Relaxed structures from a DFT study of Co on Ge's site in GeO2 (P3121)

They can include metastable forms and reference structures, such as a clean host or a free molecule. Learned potentials proposed many of the starting structures, and made any amorphous part.

A periodic cell (CoGe23O48, charge +1, net moment 4 μB), relaxed in HSE06:
72
Lattice="-4.9875 -8.6387 0 -9.9751 0 0 0 0 -11.3487" pbc="T T T"
O -9.234 -4.739 -10.849
O -4.199 -4.688 -10.816
O -6.846 -0.472 -10.849
O -1.739 -0.398 -10.823
O -13.54 -7.252 -9.986
O -8.769 -7.34 -9.98
O -6.267 -3.041 -9.973
O -11.187 -2.966 -9.943
Ge -10.208 -4.316 -9.477
Co -7.741 -0.003 -9.457
Ge -2.751 0.001 -9.459
Ge -5.217 -4.323 -9.439
O -6.195 -5.674 -8.974
O -11.259 -5.597 -8.945
O -8.547 -1.393 -8.928
O -3.775 -1.304 -8.94
O -11.833 -8.17 -8.067
O -6.734 -8.237 -8.09
O -9.191 -3.95 -8.099
O -4.247 -3.899 -8.065
Ge -6.123 -6.7 -7.564
Ge -3.619 -2.359 -7.56
Ge -11.137 -6.608 -7.542
Ge -8.56 -2.47 -7.48
O -9.512 -6.939 -7.052
O -1.974 -2.596 -7.061
O -4.484 -6.917 -7.033
O -6.921 -2.641 -6.993
O -11.994 -5.995 -6.174
O -7.002 -6.03 -6.225
O -9.467 -1.701 -6.229
O -4.452 -1.703 -6.176
Ge -8.631 -6.285 -5.685
Ge -1.138 -1.936 -5.686
Ge -3.658 -6.257 -5.647
Ge -6.076 -1.947 -5.622
O -9.244 -4.732 -5.2
O -6.739 -0.408 -5.164
O -1.736 -0.396 -5.164
O -4.266 -4.719 -5.131
O -13.739 -7.331 -4.284
O -8.748 -7.337 -4.306
O -11.237 -2.999 -4.315
O -6.246 -2.994 -4.247
Ge -7.715 -8.635 -3.785
Ge -10.227 -4.319 -3.82
Ge -7.725 0 -3.783
Ge -5.238 -4.316 -3.744
O -11.233 -5.644 -3.32
O -8.748 -1.31 -3.281
O -3.754 -1.302 -3.268
O -6.245 -5.638 -3.25
O -11.726 -8.23 -2.403
O -6.728 -8.238 -2.404
O -9.256 -3.919 -2.433
O -4.256 -3.901 -2.364
Ge -11.064 -6.691 -1.945
Ge -6.124 -6.7 -1.878
Ge -8.643 -2.383 -1.917
Ge -3.639 -2.348 -1.884
O -9.439 -6.934 -1.393
O -7.004 -2.649 -1.391
O -4.48 -6.939 -1.334
O -2.013 -2.607 -1.341
O -11.907 -6.003 -0.571
O -6.962 -6.043 -0.503
O -9.468 -1.724 -0.53
O -4.524 -1.686 -0.523
Ge -3.572 -6.172 -0.082
Ge -8.608 -6.28 -0.007
Ge -6.145 -2.03 -0.027
Ge -1.134 -1.937 -0.002

A periodic cell (CoGe23O48, net moment 5 μB), relaxed in HSE06:
72
Lattice="-4.9875 -8.6387 0 -9.9751 0 0 0 0 -11.3487" pbc="T T T"
Ge -11.094 -1.956 -11.344
O -9.231 -4.738 -10.828
O -4.235 -4.699 -10.841
O -6.729 -0.428 -10.835
O -1.735 -0.416 -10.83
O -13.76 -7.315 -10.004
O -8.737 -7.336 -9.976
O -11.229 -3.014 -9.967
O -6.259 -3.017 -9.986
Ge -10.217 -4.328 -9.452
Ge -5.229 -4.311 -9.462
Co -7.753 -0.002 -9.458
Ge -2.725 0 -9.458
O -11.245 -5.623 -8.931
O -6.239 -5.627 -8.949
O -8.771 -1.328 -8.912
O -3.745 -1.306 -8.942
O -11.718 -8.211 -8.082
O -6.728 -8.221 -8.084
O -9.225 -3.94 -8.072
O -4.246 -3.9 -8.085
Ge -11.098 -6.678 -7.552
Ge -6.108 -6.683 -7.57
Ge -3.623 -2.366 -7.566
Ge -8.621 -2.401 -7.544
O -9.454 -6.911 -7.045
O -4.469 -6.913 -7.047
O -6.974 -2.613 -7.038
O -1.986 -2.607 -7.039
O -11.952 -6.03 -6.179
O -6.961 -6.032 -6.197
O -9.466 -1.741 -6.173
O -4.48 -1.711 -6.198
Ge -8.599 -6.265 -5.674
Ge -3.62 -6.266 -5.672
Ge -1.136 -1.959 -5.665
Ge -6.118 -1.949 -5.675
O -9.22 -4.729 -5.153
O -4.239 -4.727 -5.157
O -6.739 -0.411 -5.159
O -1.745 -0.416 -5.156
O -13.736 -7.332 -4.301
O -8.739 -7.33 -4.302
O -11.245 -3.022 -4.292
O -6.247 -3.006 -4.297
Ge -12.714 -8.638 -3.783
Ge -7.721 -8.636 -3.784
Ge -10.215 -4.323 -3.782
Ge -5.226 -4.313 -3.784
O -11.232 -5.632 -3.27
O -6.254 -5.616 -3.274
O -8.744 -1.307 -3.266
O -3.746 -1.309 -3.268
O -11.727 -8.225 -2.408
O -6.735 -8.219 -2.411
O -9.227 -3.909 -2.409
O -4.232 -3.907 -2.413
Ge -11.105 -6.688 -1.892
Ge -6.122 -6.677 -1.901
Ge -8.606 -2.372 -1.894
Ge -3.609 -2.372 -1.894
O -9.466 -6.926 -1.369
O -4.478 -6.898 -1.392
O -6.962 -2.611 -1.387
O -1.971 -2.607 -1.369
O -11.961 -6.027 -0.527
O -6.973 -6.032 -0.526
O -9.454 -1.728 -0.517
O -4.465 -1.724 -0.524
Ge -8.611 -6.273 0
Ge -3.633 -6.238 -0.021
Ge -6.108 -1.961 -0.016

A periodic cell (CoGe23O48, charge -1, net moment 4 μB), relaxed in HSE06:
72
Lattice="-4.9875 -8.6387 0 -9.9751 0 0 0 0 -11.3487" pbc="T T T"
Ge -8.612 -6.268 -11.345
Ge -3.663 -6.266 -11.308
Ge -11.082 -1.987 -11.327
O -4.279 -4.68 -10.891
O -6.713 -0.342 -10.907
O -9.219 -4.738 -10.8
O -1.724 -0.442 -10.826
O -8.714 -7.341 -9.981
O -11.259 -3.075 -9.981
O -6.24 -2.96 -9.987
O -13.844 -7.231 -9.915
Ge -5.234 -4.279 -9.496
Co -7.776 0.001 -9.458
Ge -2.702 0.001 -9.458
Ge -10.221 -4.358 -9.418
O -8.854 -1.408 -9.001
O -11.225 -5.679 -8.93
O -6.271 -5.562 -8.933
O -3.724 -1.298 -8.934
O -6.711 -8.195 -8.091
O -4.232 -3.898 -8.115
O -11.704 -8.294 -8.008
O -9.267 -3.957 -8.023
Ge -11.102 -6.764 -7.56
Ge -6.094 -6.651 -7.588
Ge -8.649 -2.372 -7.607
Ge -3.623 -2.37 -7.569
O -9.44 -6.925 -7.041
O -4.472 -6.905 -7.035
O -7.01 -2.632 -7.05
O -1.99 -2.607 -7.029
O -11.931 -6.037 -6.189
O -6.952 -6.031 -6.197
O -9.457 -1.741 -6.179
O -4.496 -1.733 -6.205
Ge -13.57 -6.265 -5.68
Ge -8.593 -6.267 -5.684
Ge -11.091 -1.966 -5.666
Ge -6.148 -1.954 -5.71
O -4.219 -4.726 -5.162
O -1.737 -0.427 -5.151
O -9.208 -4.741 -5.13
O -6.725 -0.416 -5.147
O -13.724 -7.33 -4.304
O -8.725 -7.331 -4.305
O -11.229 -3.029 -4.291
O -6.252 -3.014 -4.323
Ge -10.206 -4.333 -3.766
Ge -5.22 -4.305 -3.8
Ge -7.72 0.001 -3.784
Ge -2.726 0 -3.784
O -6.24 -5.611 -3.277
O -8.734 -1.31 -3.264
O -3.732 -1.312 -3.265
O -11.236 -5.627 -3.245
O -11.716 -8.221 -2.418
O -6.729 -8.209 -2.415
O -9.208 -3.91 -2.403
O -4.224 -3.897 -2.435
Ge -11.137 -6.684 -1.856
Ge -6.104 -6.672 -1.901
Ge -8.583 -2.373 -1.887
Ge -3.604 -2.373 -1.883
O -9.485 -6.906 -1.36
O -4.471 -6.899 -1.387
O -6.944 -2.602 -1.377
O -1.965 -2.612 -1.367
O -12 -6.005 -0.517
O -6.979 -6.032 -0.537
O -9.461 -1.732 -0.532
O -4.452 -1.712 -0.527
Ge -6.114 -1.873 -0.007

A periodic cell (CoGe23O48, charge -2, net moment 3 μB), relaxed in HSE06:
72
Lattice="-4.9875 -8.6387 0 -9.9751 0 0 0 0 -11.3487" pbc="T T T"
Ge -8.612 -6.274 -11.347
Ge -3.69 -6.234 -11.288
Ge -11.058 -2.035 -11.292
O -6.71 -0.253 -11.017
O -4.302 -4.615 -10.936
O -9.226 -4.761 -10.773
O -1.704 -0.481 -10.824
O -8.675 -7.349 -9.987
O -11.287 -3.151 -9.978
O -6.245 -2.89 -10.009
O -13.977 -7.172 -9.933
Co -12.814 -8.636 -9.458
Ge -7.647 -8.637 -9.458
Ge -5.248 -4.219 -9.536
Ge -10.235 -4.416 -9.379
O -8.985 -1.468 -8.985
O -11.229 -5.748 -8.908
O -6.298 -5.484 -8.935
O -3.685 -1.287 -8.926
O -6.687 -8.157 -8.096
O -4.239 -3.875 -8.142
O -9.29 -4.02 -7.977
O -11.703 -8.381 -7.895
Ge -6.069 -6.603 -7.624
Ge -8.675 -2.402 -7.628
Ge -3.622 -2.363 -7.568
Ge -11.111 -6.853 -7.536
O -4.455 -6.859 -7.055
O -7.03 -2.674 -7.054
O -9.423 -6.934 -7.036
O -1.998 -2.618 -7.008
O -11.905 -6.039 -6.167
O -6.93 -6.025 -6.209
O -4.509 -1.73 -6.213
O -9.436 -1.814 -6.135
Ge -13.55 -6.257 -5.688
Ge -8.571 -6.267 -5.697
Ge -6.174 -1.942 -5.748
Ge -11.074 -1.999 -5.649
O -4.203 -4.718 -5.168
O -9.188 -4.756 -5.104
O -1.711 -0.452 -5.141
O -6.731 -0.42 -5.128
O -13.747 -7.338 -4.325
O -8.692 -7.335 -4.316
O -11.235 -3.065 -4.276
O -6.246 -2.997 -4.346
Ge -5.213 -4.28 -3.818
Ge -7.742 0 -3.784
Ge -2.7 -0.001 -3.784
Ge -10.2 -4.36 -3.749
O -6.246 -5.577 -3.293
O -3.699 -1.309 -3.254
O -11.23 -5.646 -3.223
O -8.757 -1.304 -3.246
O -4.205 -3.883 -2.461
O -11.727 -8.217 -2.433
O -6.702 -8.187 -2.425
O -9.193 -3.92 -2.397
Ge -6.089 -6.64 -1.918
Ge -8.564 -2.381 -1.879
Ge -3.583 -2.374 -1.869
Ge -11.164 -6.697 -1.817
O -9.499 -6.911 -1.351
O -4.451 -6.824 -1.431
O -6.92 -2.599 -1.397
O -1.944 -2.621 -1.355
O -6.988 -6.02 -0.559
O -12.02 -5.962 -0.513
O -9.446 -1.776 -0.514
O -4.437 -1.704 -0.532
Ge -6.124 -1.783 -0.031

A periodic cell (CoGe23O48, charge -3), relaxed in HSE06:
72
Lattice="-4.9875 -8.6387 0 -9.9751 0 0 0 0 -11.3487" pbc="T T T"
Ge -3.569 -6.117 -11.307
Ge -11.104 -2.041 -11.291
Ge -6.246 -1.741 -11.286
O -4.27 -4.521 -10.984
O -6.987 -0.264 -10.927
O -9.183 -4.732 -10.787
O -1.703 -0.471 -10.795
O -8.714 -7.344 -9.998
O -11.241 -3.123 -9.932
O -6.216 -2.876 -9.937
O -13.706 -6.891 -9.819
Ge -7.692 -8.633 -9.454
Ge -5.204 -4.217 -9.543
Co -13.148 -8.615 -9.43
Ge -10.186 -4.41 -9.378
O -8.718 -1.716 -9.095
O -11.186 -5.753 -8.967
O -6.251 -5.51 -8.984
O -3.724 -1.286 -8.911
O -6.674 -8.165 -8.124
O -4.196 -3.901 -8.136
O -11.915 -8.372 -7.988
O -9.251 -4.094 -7.942
Ge -11.197 -6.887 -7.618
Ge -6.087 -6.597 -7.63
Ge -8.553 -2.501 -7.616
Ge -3.602 -2.377 -7.559
O -9.52 -7.058 -7.043
O -4.499 -6.891 -7.013
O -6.941 -2.776 -6.976
O -1.955 -2.6 -7.046
O -7.007 -6.011 -6.266
O -11.94 -6.012 -6.241
O -9.393 -1.789 -6.215
O -4.456 -1.743 -6.176
Ge -8.643 -6.316 -5.748
Ge -13.558 -6.249 -5.681
Ge -11.03 -1.972 -5.687
Ge -6.121 -1.956 -5.691
O -9.204 -4.77 -5.168
O -4.206 -4.708 -5.136
O -6.707 -0.411 -5.147
O -1.679 -0.435 -5.149
O -13.725 -7.331 -4.309
O -8.685 -7.346 -4.324
O -11.213 -3.037 -4.311
O -6.235 -2.977 -4.265
Ge -10.2 -4.36 -3.804
Ge -5.218 -4.294 -3.773
Ge -7.716 -0.004 -3.782
Ge -2.681 -0.007 -3.779
O -11.212 -5.683 -3.318
O -6.228 -5.621 -3.269
O -8.737 -1.321 -3.268
O -3.711 -1.298 -3.236
O -11.707 -8.232 -2.41
O -6.661 -8.221 -2.413
O -9.209 -3.94 -2.428
O -4.246 -3.871 -2.397
Ge -11.114 -6.686 -1.877
Ge -6.044 -6.677 -1.883
Ge -8.588 -2.397 -1.889
Ge -3.696 -2.325 -1.81
O -9.452 -6.907 -1.381
O -4.406 -6.847 -1.353
O -6.977 -2.633 -1.312
O -2.064 -2.637 -1.285
O -11.932 -5.846 -0.602
O -9.526 -1.752 -0.576
O -6.945 -6.046 -0.525
O -4.569 -1.569 -0.521
Ge -8.592 -6.26 -0.009

A periodic cell (CoGe23O48, charge -3, net moment 2 μB), relaxed in HSE06 with forces of up to 0.15 eV/Å left:
72
Lattice="-4.9875 -8.6387 0 -9.9751 0 0 0 0 -11.3487" pbc="T T T"
Ge -8.605 -6.258 -11.34
Ge -3.69 -6.22 -11.294
Ge -11.057 -2.042 -11.285
O -4.323 -4.598 -10.975
O -6.734 -0.244 -11.014
O -9.198 -4.735 -10.755
O -1.701 -0.482 -10.821
O -8.685 -7.349 -9.989
O -11.303 -3.163 -9.967
O -6.217 -2.848 -9.976
O -13.967 -7.111 -9.897
Co -12.847 -8.631 -9.455
Ge -7.653 -8.636 -9.457
Ge -5.248 -4.218 -9.547
Ge -10.233 -4.415 -9.369
O -8.973 -1.518 -9.017
O -11.2 -5.786 -8.938
O -6.316 -5.469 -8.945
O -3.695 -1.286 -8.923
O -4.207 -3.902 -8.164
O -6.682 -8.154 -8.099
O -11.721 -8.388 -7.897
O -9.307 -4.031 -7.945
Ge -6.064 -6.594 -7.632
Ge -8.67 -2.411 -7.624
Ge -3.614 -2.381 -7.575
Ge -11.101 -6.863 -7.541
O -4.452 -6.874 -7.059
O -7.022 -2.683 -7.059
O -9.418 -6.948 -7.026
O -1.983 -2.627 -7.016
O -11.904 -6.017 -6.193
O -6.927 -5.999 -6.217
O -4.503 -1.744 -6.217
O -9.432 -1.787 -6.143
Ge -13.547 -6.251 -5.696
Ge -8.566 -6.251 -5.691
Ge -11.075 -1.984 -5.651
Ge -6.172 -1.943 -5.748
O -4.209 -4.711 -5.181
O -1.719 -0.43 -5.157
O -9.189 -4.736 -5.105
O -6.718 -0.415 -5.129
O -13.744 -7.334 -4.33
O -8.693 -7.317 -4.299
O -11.243 -3.043 -4.268
O -6.26 -3 -4.341
Ge -5.225 -4.293 -3.822
Ge -7.74 -0.001 -3.784
Ge -2.71 -0.004 -3.784
Ge -10.211 -4.351 -3.746
O -6.256 -5.603 -3.304
O -3.703 -1.333 -3.272
O -11.243 -5.645 -3.227
O -8.755 -1.309 -3.243
O -4.209 -3.908 -2.459
O -11.713 -8.225 -2.435
O -6.709 -8.215 -2.411
O -9.202 -3.926 -2.384
Ge -6.091 -6.66 -1.917
Ge -8.564 -2.386 -1.871
Ge -3.585 -2.392 -1.874
Ge -11.164 -6.697 -1.816
O -4.448 -6.854 -1.423
O -6.923 -2.62 -1.368
O -9.496 -6.9 -1.344
O -1.946 -2.647 -1.346
O -6.975 -6.015 -0.552
O -12.016 -5.953 -0.507
O -9.447 -1.761 -0.51
O -4.437 -1.686 -0.543
Ge -6.119 -1.771 -0.024

A periodic cell (CoGe23O48, charge -3, net moment 2 μB), relaxed in HSE06:
72
Lattice="-4.9875 -8.6387 0 -9.9751 0 0 0 0 -11.3487" pbc="T T T"
Ge -3.689 -6.23 -11.29
Ge -11.052 -2.031 -11.292
O -6.704 -0.252 -11.018
O -4.296 -4.609 -10.935
O -9.238 -4.759 -10.777
O -1.698 -0.471 -10.827
O -8.683 -7.346 -9.983
O -11.295 -3.139 -9.967
O -6.257 -2.893 -10.014
O -13.982 -7.177 -9.94
Co -12.808 -8.632 -9.457
Ge -7.65 -8.636 -9.458
Ge -5.257 -4.222 -9.537
Ge -10.243 -4.41 -9.377
O -8.983 -1.461 -8.979
O -11.242 -5.739 -8.899
O -6.308 -5.492 -8.945
O -3.692 -1.289 -8.929
O -6.68 -8.164 -8.093
O -4.248 -3.876 -8.14
O -9.28 -4.023 -7.981
O -11.694 -8.378 -7.896
Ge -6.059 -6.605 -7.625
Ge -8.667 -2.404 -7.626
Ge -3.618 -2.365 -7.564
Ge -11.099 -6.849 -7.529
O -4.436 -6.849 -7.065
O -7.016 -2.674 -7.063
O -9.406 -6.934 -7.047
O -1.989 -2.63 -7.012
O -11.891 -6.039 -6.155
O -6.919 -6.02 -6.207
O -4.502 -1.712 -6.209
O -9.429 -1.813 -6.133
Ge -8.565 -6.262 -5.697
Ge -13.546 -6.244 -5.683
Ge -6.172 -1.929 -5.747
Ge -11.073 -1.998 -5.646
O -4.195 -4.697 -5.169
O -9.192 -4.748 -5.113
O -6.742 -0.406 -5.135
O -1.71 -0.444 -5.147
O -13.767 -7.331 -4.324
O -8.703 -7.336 -4.317
O -11.244 -3.063 -4.27
O -6.258 -2.99 -4.346
Ge -5.222 -4.279 -3.817
Ge -7.761 -0.001 -3.784
Ge -2.705 -0.004 -3.784
Ge -10.207 -4.366 -3.75
O -6.259 -5.584 -3.303
O -3.712 -1.316 -3.256
O -11.242 -5.654 -3.222
O -8.778 -1.312 -3.249
O -11.74 -8.233 -2.427
O -6.703 -8.2 -2.418
O -9.186 -3.942 -2.396
O -4.214 -3.896 -2.449
Ge -6.091 -6.644 -1.922
Ge -8.562 -2.394 -1.885
Ge -3.583 -2.382 -1.869
Ge -11.166 -6.711 -1.816
O -9.496 -6.928 -1.353
O -4.446 -6.825 -1.434
O -6.909 -2.597 -1.407
O -1.938 -2.626 -1.356
O -6.982 -6.009 -0.556
O -12.011 -5.961 -0.503
O -9.43 -1.786 -0.504
O -4.424 -1.7 -0.522
Ge -8.61 -6.272 -0.001
Ge -6.116 -1.784 -0.036

A periodic cell (CoGe23O48, charge +2, net moment 3 μB), relaxed in HSE06 with forces of up to 0.46 eV/Å left:
72
Lattice="-4.9875 -8.6387 0 -9.9751 0 0 0 0 -11.3487" pbc="T T T"
Ge -8.648 -6.273 -11.321
Ge -11.052 -1.983 -11.252
O -6.748 -0.351 -10.996
O -9.289 -4.743 -10.829
O -4.071 -4.543 -10.806
O -1.78 -0.451 -10.844
O -8.754 -7.334 -9.956
O -6.255 -2.95 -10.014
O -11.179 -3.006 -9.851
O -14.319 -8.092 -9.564
Ge -7.722 -8.634 -9.454
Ge -5.224 -4.254 -9.518
Ge -10.221 -4.381 -9.408
Co -7.478 -0.021 -9.445
O -9.28 -0.714 -9.245
O -6.15 -5.656 -9.088
O -3.769 -1.296 -8.962
O -11.238 -5.697 -8.914
O -6.783 -8.179 -8.055
O -9.078 -4.072 -8.115
O -4.311 -3.885 -8.086
O -11.716 -8.288 -7.912
Ge -6.054 -6.653 -7.665
Ge -3.664 -2.356 -7.597
Ge -11.11 -6.73 -7.509
O -4.44 -6.859 -7.068
O -2.035 -2.625 -7.051
O -9.452 -6.947 -7.018
Ge -8.647 -3.312 -6.656
O -6.977 -2.932 -6.667
O -6.93 -5.935 -6.308
O -11.932 -5.974 -6.173
O -4.493 -1.663 -6.226
O -9.513 -1.927 -6.116
Ge -13.571 -6.25 -5.679
Ge -8.501 -6.343 -5.736
Ge -1.227 -1.967 -5.679
Ge -6.048 -1.953 -5.547
O -9.085 -4.612 -5.332
O -1.715 -0.39 -5.172
O -4.173 -4.712 -5.071
O -6.768 -0.44 -5.135
O -13.751 -7.314 -4.31
O -8.62 -7.255 -4.275
O -11.323 -3.081 -4.324
O -5.989 -2.864 -4.045
Ge -12.752 -8.632 -3.779
Ge -7.663 -8.63 -3.783
Ge -10.184 -4.278 -3.842
Ge -5.194 -4.351 -3.736
O -10.959 -5.776 -3.537
O -3.648 -1.358 -3.295
O -6.317 -5.559 -3.249
O -8.778 -1.297 -3.243
O -9.168 -3.91 -2.505
O -11.749 -8.19 -2.427
O -6.7 -8.24 -2.393
O -4.1 -4.012 -2.242
Ge -11.027 -6.674 -2.028
Ge -6.205 -6.665 -1.887
Ge -8.593 -2.376 -1.887
Ge -3.523 -2.278 -1.838
O -4.52 -6.705 -1.432
O -6.95 -2.652 -1.405
O -9.477 -6.968 -1.34
O -1.945 -2.673 -1.278
O -11.956 -5.679 -0.922
Ge -3.653 -5.31 -0.918
O -4.472 -1.682 -0.55
O -7.02 -6.002 -0.522
O -9.431 -1.789 -0.484
Ge -6.131 -1.904 -0.063

A periodic cell (CoGe23O48, charge +4, net moment 3 μB), relaxed in HSE06 with forces of up to 0.28 eV/Å left:
72
Lattice="-4.9875 -8.6387 0 -9.9751 0 0 0 0 -11.3487" pbc="T T T"
Ge -6.055 -1.892 -11.339
Ge -11.046 -1.978 -11.233
O -6.479 -0.139 -11.016
O -9.207 -4.75 -10.842
O -1.778 -0.457 -10.8
O -4.11 -4.622 -10.742
O -13.773 -7.598 -10.082
Co -11.65 -7.384 -10.137
O -8.856 -7.387 -10.015
O -6.28 -2.898 -9.955
O -11.086 -2.982 -9.79
O -14.259 -8.512 -9.508
Ge -5.284 -4.252 -9.465
Ge -10.136 -4.368 -9.444
Ge -2.799 -0.028 -9.444
O -11.184 -5.842 -9.083
O -6.274 -5.617 -9.048
O -3.817 -1.327 -8.934
O -11.695 -8.116 -8.503
O -6.795 -8.178 -8.1
O -4.33 -3.922 -8.062
O -9.238 -4.316 -7.958
Ge -6.158 -6.637 -7.628
Ge -3.699 -2.386 -7.557
Ge -11.089 -6.781 -7.494
O -4.513 -6.84 -7.111
O -9.489 -7.076 -6.96
O -2.078 -2.675 -7.01
Ge -8.716 -3.393 -6.594
O -7.035 -3.073 -6.618
O -11.986 -6.068 -6.233
O -7.017 -5.991 -6.239
O -9.556 -1.963 -6.151
O -4.564 -1.705 -6.21
Ge -3.672 -6.277 -5.705
Ge -1.261 -1.974 -5.66
Ge -8.577 -6.399 -5.646
Ge -6.096 -2.061 -5.516
O -9.186 -4.682 -5.248
O -6.836 -0.518 -5.22
O -1.807 -0.403 -5.182
O -4.155 -4.725 -5.065
O -13.766 -7.344 -4.34
O -8.739 -7.325 -4.198
O -11.312 -3.019 -4.248
O -6.007 -2.93 -3.989
Ge -2.742 -0.061 -3.758
Ge -7.768 -0.021 -3.832
Ge -5.171 -4.407 -3.71
Ge -10.212 -4.229 -3.729
O -11.179 -5.596 -3.289
O -6.29 -5.635 -3.262
O -3.672 -1.452 -3.245
O -8.785 -1.296 -3.241
O -11.692 -8.232 -2.505
O -6.738 -8.315 -2.379
O -9.122 -3.89 -2.437
O -4.058 -4.112 -2.174
Ge -11.024 -6.737 -1.988
Ge -6.175 -6.754 -1.923
Ge -8.593 -2.323 -1.854
Ge -3.493 -2.363 -1.794
O -4.488 -6.796 -1.454
O -9.45 -6.961 -1.344
O -6.941 -2.485 -1.336
O -1.93 -2.787 -1.194
Ge -3.681 -5.409 -0.838
O -12.015 -6.105 -0.565
O -6.935 -6.064 -0.519
O -4.402 -1.732 -0.473
O -9.429 -1.723 -0.448
Ge -8.561 -6.286 0.001

A periodic cell (CoGe23O48, charge +4, net moment 1 μB), relaxed in DD-RSH-CAM with forces of up to 0.29 eV/Å left:
72
Lattice="-4.9875 -8.6387 0 -9.9751 0 0 0 0 -11.3487" pbc="T T T"
Ge -8.597 -6.283 -11.308
Ge -11.066 -1.985 -11.238
O -6.575 -0.379 -10.925
O -9.206 -4.773 -10.771
O -4.103 -4.681 -10.764
O -1.809 -0.497 -10.789
Co -11.727 -7.197 -10.252
O -13.87 -7.651 -10.09
O -8.828 -7.401 -10.014
O -6.232 -3.014 -10.019
O -11.032 -2.965 -9.814
O -14.246 -8.566 -9.47
Ge -5.222 -4.302 -9.481
Ge -10.095 -4.315 -9.387
Ge -2.788 -0.023 -9.449
O -11.121 -5.714 -8.992
O -6.176 -5.644 -9.018
O -3.81 -1.28 -8.907
O -11.698 -8.12 -8.314
O -6.804 -8.154 -8.125
O -4.285 -3.882 -8.117
O -9.141 -4.186 -7.969
Ge -6.137 -6.66 -7.627
Ge -3.697 -2.366 -7.579
Ge -11.088 -6.637 -7.478
O -4.528 -6.874 -7.062
O -2.092 -2.619 -7.026
O -9.525 -6.982 -6.939
Ge -8.671 -3.368 -6.562
O -7.018 -3.054 -6.491
O -7.023 -6.015 -6.282
O -12.046 -6.016 -6.246
O -4.571 -1.727 -6.247
O -9.567 -2.003 -6.119
Ge -8.558 -6.381 -5.659
Ge -3.68 -6.311 -5.683
Ge -1.262 -1.999 -5.675
Ge -6.044 -2.043 -5.467
O -9.147 -4.682 -5.262
O -1.771 -0.453 -5.159
O -6.769 -0.538 -5.109
O -4.22 -4.809 -5.042
O -13.701 -7.375 -4.346
O -8.664 -7.335 -4.253
O -11.315 -3.096 -4.332
O -5.872 -2.894 -3.968
Ge -10.206 -4.261 -3.799
Ge -7.744 -0.034 -3.789
Ge -2.696 -0.049 -3.776
Ge -5.161 -4.405 -3.692
O -11.075 -5.671 -3.385
O -6.309 -5.553 -3.196
O -3.592 -1.421 -3.235
O -8.756 -1.292 -3.221
O -9.212 -3.863 -2.483
O -11.742 -8.192 -2.447
O -6.73 -8.244 -2.422
O -4.033 -4.103 -2.21
Ge -11.038 -6.703 -2.024
Ge -6.217 -6.707 -1.914
Ge -8.65 -2.346 -1.875
Ge -3.494 -2.369 -1.831
O -4.549 -6.724 -1.468
O -7.029 -2.582 -1.361
O -9.552 -6.931 -1.246
O -1.974 -2.765 -1.168
Ge -3.702 -5.377 -0.892
O -12.06 -6.031 -0.699
O -4.483 -1.819 -0.57
O -7.006 -6.095 -0.527
O -9.485 -1.749 -0.502
Ge -6.092 -2.046 -0.058

A periodic cell (CoGe23O48, charge +3), relaxed in DD-RSH-CAM with forces of up to 0.45 eV/Å left:
72
Lattice="-4.9875 -8.6387 0 -9.9751 0 0 0 0 -11.3487" pbc="T T T"
Ge -6.1 -1.858 -11.327
Ge -11.134 -2.049 -11.223
O -6.498 -0.252 -11.011
O -4.149 -4.637 -10.804
O -1.891 -0.561 -10.752
O -9.21 -4.841 -10.735
O -9.135 -7.557 -10.141
O -6.225 -2.943 -9.995
Co -11.1 -7.587 -9.939
O -13.204 -7.39 -9.932
O -11.141 -3.106 -9.849
O -13.734 -8.359 -9.57
Ge -5.25 -4.254 -9.511
Ge -2.933 -0.076 -9.476
Ge -10.166 -4.423 -9.374
O -11.037 -5.9 -8.956
O -6.239 -5.581 -9.047
O -3.857 -1.374 -8.9
O -11.323 -8.268 -8.329
O -7.034 -8.032 -8.19
O -4.297 -3.938 -8.113
O -9.197 -4.15 -7.985
Ge -6.235 -6.606 -7.673
Ge -3.724 -2.428 -7.552
Ge -11.108 -6.856 -7.404
O -4.652 -6.932 -7.102
O -2.102 -2.613 -7.016
O -9.53 -6.896 -6.784
Ge -8.696 -3.33 -6.595
O -7.04 -3.025 -6.571
O -12.144 -6.144 -6.276
O -7.024 -5.951 -6.269
O -4.562 -1.792 -6.197
O -9.585 -1.961 -6.133
Ge -3.783 -6.382 -5.731
Ge -1.274 -1.971 -5.671
Ge -8.534 -6.294 -5.569
Ge -6.084 -2.064 -5.493
O -9.09 -4.574 -5.222
O -1.808 -0.428 -5.172
O -6.831 -0.567 -5.149
O -4.293 -4.882 -5.039
O -13.84 -7.467 -4.407
O -11.302 -3.034 -4.305
O -8.595 -7.262 -4.169
O -5.963 -2.947 -4.006
Ge -10.175 -4.187 -3.773
Ge -7.807 -0.054 -3.824
Ge -2.697 -0.039 -3.758
Ge -5.217 -4.434 -3.683
O -10.982 -5.664 -3.536
O -3.63 -1.401 -3.249
O -8.769 -1.309 -3.175
O -6.356 -5.562 -3.105
O -11.771 -8.129 -2.567
O -6.691 -8.292 -2.414
O -9.221 -3.832 -2.414
O -4.094 -4.081 -2.246
Ge -11.098 -6.64 -2.123
Ge -6.218 -6.756 -1.857
Ge -3.543 -2.36 -1.841
Ge -8.633 -2.319 -1.787
O -9.576 -6.884 -1.392
O -4.558 -6.725 -1.418
O -7.026 -2.536 -1.264
O -2.003 -2.754 -1.217
O -12.028 -5.79 -0.913
Ge -3.703 -5.347 -0.91
O -4.468 -1.83 -0.544
O -7.061 -6.297 -0.433
O -9.548 -1.762 -0.442
Ge -8.707 -6.33 -0.036
